Simulation summary

DFT-r2SCAN run on strontium tantalum oxide Sr2TaO4 in I4/mmm, 2 GPa finished: electronic density of states near the Fermi level (within about 0.2 eV) = 0.352 states/eV per atom
PBEsol+SOC run on CaMn2Bi2 in P21/m (remark: not the ground state) finished: electronic density of states near the Fermi level (within about 0.2 eV) = 0.682 states/eV per atom, largest local spin magnetic moment μ_spin = 3.424 μ_B, maximum on-site orbital magnetic moment (absolute value) = 0.070 μ_B; vs experiment: CaMn2Bi2 (trigonal CaAl2Si2-type, P-3m1): ordered moment 3.85 μB (for Mn, neutron diffraction)
PBEsol+SOC run on cobalt aluminum silicide Co5Al4Si in P4/mmm finished: electronic density of states near the Fermi level (within about 0.2 eV) = 0.572 states/eV per atom, largest local spin magnetic moment μ_spin = 0.440 μ_B, maximum on-site orbital magnetic moment (absolute value) = 0.014 μ_B
r2SCAN+rVV10 run on Ba2MnZn2As2O2 in I4/mmm finished: electronic density of states near the Fermi level (within about 0.2 eV) = 0.054 states/eV per atom, spin polarization near E_F = 42.36 %, largest local spin magnetic moment μ_spin = 4.163 μ_B
SCAN run on MgIn3 intermetallic in Pm-3m finished: electronic density of states near the Fermi level (within about 0.2 eV) = 0.341 states/eV per atom, mean magnitude of the group velocity on the Fermi surface = 13.73 10⁵ m/s
DFT-PBEsol run on Ca3MgCu2 intermetallic in P4/mmm, biaxial ε_∥ = +0.5%, (100) plane finished: electronic density of states near the Fermi level (within about 0.2 eV) = 0.825 states/eV per atom, strain energy E_s = 0.251 meV per atom, mean biaxial stress (tension positive) = 0.302 GPa
DFT-r2SCAN run on Zr4AgGa intermetallic in I422, uniaxial [100] strain of -1.6% finished: electronic density of states near the Fermi level (within about 0.2 eV) = 1.059 states/eV per atom, strain energy E_s = 1.545 meV per atom, σ_uniaxial (tensile > 0) = -1.258 GPa
DFT-HSE06 run on Ta2TiMo3 intermetallic in P4/mmm finished: electronic density of states near the Fermi level (within about 0.2 eV) = 0.908 states/eV per atom
TPSS run on MgTaPt2 intermetallic in P4/mmm finished: electronic density of states near the Fermi level (within about 0.2 eV) = 0.372 states/eV per atom, mean magnitude of the group velocity on the Fermi surface = 6.621 10⁵ m/s
DFT-PBEsol run on TaVTi4Ga2 in I4/mmm, -1% biaxial strain in the (001) plane finished: electronic density of states near the Fermi level (within about 0.2 eV) = 1.210 states/eV per atom, spin polarization near E_F = -5.16 %, largest local spin magnetic moment μ_spin = 0.788 μ_B, strain energy E_s = 0.609 meV per atom, mean biaxial stress (tension positive) = -0.735 GPa
rSCAN run on lanthanum gold antimonide LaAuSb in P63mc finished: electronic density of states near the Fermi level (within about 0.2 eV) = 0.467 states/eV per atom
r2SCAN+D3(BJ)-ATM run on palladium indium arsenide Pd5InAs in P4/mmm finished: electronic density of states near the Fermi level (within about 0.2 eV) = 0.166 states/eV per atom
PBEsol+D3(BJ) run on ordered Mg0.5Hg0.5S0.75Te0.25 in Cmmm finished: electronic density of states near the Fermi level (within about 0.2 eV) = 0.230 states/eV per atom
DFT (LDA) run on Au3Zn in I4/mmm finished: electronic density of states near the Fermi level (within about 0.2 eV) = 0.306 states/eV per atom, mean magnitude of the group velocity on the Fermi surface = 10.99 10⁵ m/s
DFT-PBEsol run on zirconium niobium tungsten phosphide ZrNb2WP4 in Pmm2, using the TaNb2WP4 cell parameters finished: electronic density of states near the Fermi level (within about 0.2 eV) = 0.338 states/eV per atom
DFT-PBEsol run on Ni2CuZn intermetallic in C2/m, using the Ir2CuZn cell parameters finished: electronic density of states near the Fermi level (within about 0.2 eV) = 0.856 states/eV per atom, mean magnitude of the group velocity on the Fermi surface = 3.467 10⁵ m/s, spin polarization near E_F = -12.89 %, largest local spin magnetic moment μ_spin = 0.153 μ_B
DFT (LDA) run on Rh3NiGa2 intermetallic in P-3m1 finished: electronic density of states near the Fermi level (within about 0.2 eV) = 1.121 states/eV per atom, largest local spin magnetic moment μ_spin = 0.000 μ_B
DFT-r2SCAN run on RuCuAl2 intermetallic in P63mc (remark: doubtful) finished: electronic density of states near the Fermi level (within about 0.2 eV) = 0.426 states/eV per atom
DFT-r2SCAN run on Ti3SnC in Pm-3m finished: electronic density of states near the Fermi level (within about 0.2 eV) = 1.116 states/eV per atom, isotropically averaged Drude plasma energy = 2.019 eV, bulk resistivity × MFP, directional mean = 20.22 10⁻¹⁶ Ω m²
GAM run on MgCuZnCdSe4 in I-4, at 6 GPa finished: electronic density of states near the Fermi level (within about 0.2 eV) = 0.696 states/eV per atom
DFT-r2SCAN run on tungsten silicide WSi in P4/nmm, uniaxial [100] strain of +2% finished: electronic density of states near the Fermi level (within about 0.2 eV) = 0.245 states/eV per atom, mean magnitude of the group velocity on the Fermi surface = 4.686 10⁵ m/s, strain energy E_s = 4.945 meV per atom, σ_uniaxial (tensile > 0) = 5.504 GPa
LAK run on NbCo4Al intermetallic in F-43m, uniaxial [001] strain of +0.75% finished: electronic density of states near the Fermi level (within about 0.2 eV) = 1.140 states/eV per atom
r2SCAN+D3(BJ)-ATM run on bcc barium, under biaxial strain of +3% in the (001) plane, other dimensions fixed finished: electronic density of states near the Fermi level (within about 0.2 eV) = 1.285 states/eV per atom, mean magnitude of the group velocity on the Fermi surface = 3.751 10⁵ m/s, isotropically averaged Drude plasma energy = 2.766 eV, unscreened plasma energy in the basal plane = 2.785 eV, unscreened plasma frequency along c = 2.728 eV, bulk resistivity × MFP, directional mean = 27.27 10⁻¹⁶ Ω m²
DFT-HSE06 run on Y2PtAu in Amm2, on the lattice of Y2PtCu finished: electronic density of states near the Fermi level (within about 0.2 eV) = 0.466 states/eV per atom, mean magnitude of the group velocity on the Fermi surface = 5.802 10⁵ m/s